r2SCAN gives RbK3Na2P2 in P3m1 (remark: without LO-TO splitting) a highest Γ-point phonon frequency of 186 cm⁻¹.
SevenNet-l3i5 (machine-learned potential) predicts that SrPt₂Hg₃ in P6/mmm (constrained to the SrPt₂Zn₃ lattice) (remark: without LO-TO splitting) has a highest Γ-point phonon frequency of 233 cm⁻¹.
PET-OMAD-S (machine-learned potential) predicts that V2PdN in R3m (remark: without LO-TO splitting) has a highest Γ-point phonon frequency of 609 cm⁻¹.
r2SCAN predicts that Cs₂NaFeCl₆ double perovskite in Fm3̄m ([001]–[110] shear strain: +0.75%) (remark: without LO-TO splitting) has a highest Γ-point phonon frequency of 287 cm⁻¹. Experimentally, unstrained Cs2NaFeCl6 (Fm-3m) has a highest zone-centre phonon of 299.7 cm⁻¹ (single crystal, 110 K, polarised Raman scattering).
PBEsol gives CaSiO₂S in P4mm (remark: without LO-TO splitting) a highest Γ-point phonon frequency of 616 cm⁻¹.
rVV10 gives BeS in P3̄m1 ((0001) plane strained biaxially by -3%) (remark: without LO-TO splitting) a highest Γ-point phonon frequency of 636 cm⁻¹.
HSE06 predicts that monoclinic wolframite-type CuWO4 in P2/c (+3% biaxial strain in the (010) plane, other dimensions held) (remark: not the ground state; without LO-TO splitting) has a highest Γ-point phonon frequency of 943 cm⁻¹. As measured, unstrained CuWO4 (P-1) has a highest zone-centre phonon of 905.9 cm⁻¹ (single crystal, Raman scattering).
r2SCAN gives SrCaSn₂O₆ in Pmc2₁ (remark: without LO-TO splitting) a highest Γ-point phonon frequency of 739 cm⁻¹.
B3LYP predicts that stannite-type CuMn₂InSe₄ in I4̄2m (remark: without LO-TO splitting) has a highest Γ-point phonon frequency of 207 cm⁻¹.
PBEsol predicts that Rh₃In in Pm3̄m (remark: without LO-TO splitting) has a highest Γ-point phonon frequency of 224 cm⁻¹.
r2SCAN predicts that AlB2N3 in Imm2 (remark: without LO-TO splitting) has a highest Γ-point phonon frequency of 956 cm⁻¹.
MEAM (force field) predicts that FeNi₅ in P6̄2m (remark: without LO-TO splitting) has a highest Γ-point phonon frequency of 297 cm⁻¹.
r2SCAN gives Ni₅Ge in Cmmm (constrained to the Ni₅Si lattice) (remark: without LO-TO splitting) a highest Γ-point phonon frequency of 316 cm⁻¹.
GFN1-xTB (tight binding) gives beta-Sn (remark: without LO-TO splitting) a highest Γ-point phonon frequency of 210 cm⁻¹. As measured, it has a highest zone-centre phonon of 126.6 cm⁻¹ (β-Sn, Γ5 mode, zero-pressure value of fit to pressure data, Raman spectroscopy).
r2SCAN predicts that Sn₇C in Pmm2 ([001] axis strained uniaxially by +1.5%) (remark: without LO-TO splitting) has a highest Γ-point phonon frequency of 492 cm⁻¹.
MACE-MPA-0 (machine-learned potential) gives Hf3IrAl3Si2 in P-62m (remark: without LO-TO splitting) a highest Γ-point phonon frequency of 355 cm⁻¹.
PET-OMat-S (machine-learned potential) gives HfZr₅Al₃N₃ in Cm (remark: without LO-TO splitting) a highest Γ-point phonon frequency of 511 cm⁻¹.
r2SCAN gives alpha-AgGaO₂ in R3̄m ([112̄0] axis strained uniaxially by -1%) (remark: without LO-TO splitting) a highest Γ-point phonon frequency of 673 cm⁻¹. In experiments on unstrained AgGaO2 (3-layer polytype, R-3m), the highest zone-centre phonon is 674 cm⁻¹ (powder, Raman).
PBEsol gives K3NbS4 in I-43m (remark: without LO-TO splitting) a highest Γ-point phonon frequency of 414 cm⁻¹.
PBEsol predicts that Mg₂La₂Ag₃AuIn₂ in C2 (constrained to the Mg₂La₂Ag₃AuAl₂ lattice) (remark: without LO-TO splitting) has a highest Γ-point phonon frequency of 264 cm⁻¹.
MEAM (force field) gives D022 VPd₃ in I4/mmm ((001) in-plane biaxial strain of +2%, no out-of-plane cell relaxation) (remark: without LO-TO splitting) a highest Γ-point phonon frequency of 245 cm⁻¹.
EAM (force field) gives Ni in Pm3̄n (remark: without LO-TO splitting) a highest Γ-point phonon frequency of 471 cm⁻¹.
r2SCAN gives Al3As2Sb in P3m1 (at 1 GPa) (remark: without LO-TO splitting) a highest Γ-point phonon frequency of 387 cm⁻¹.
PET-OMat-S (machine-learned potential) gives NiAu₂In₄ in R3̄m (remark: without LO-TO splitting) a highest Γ-point phonon frequency of 204 cm⁻¹.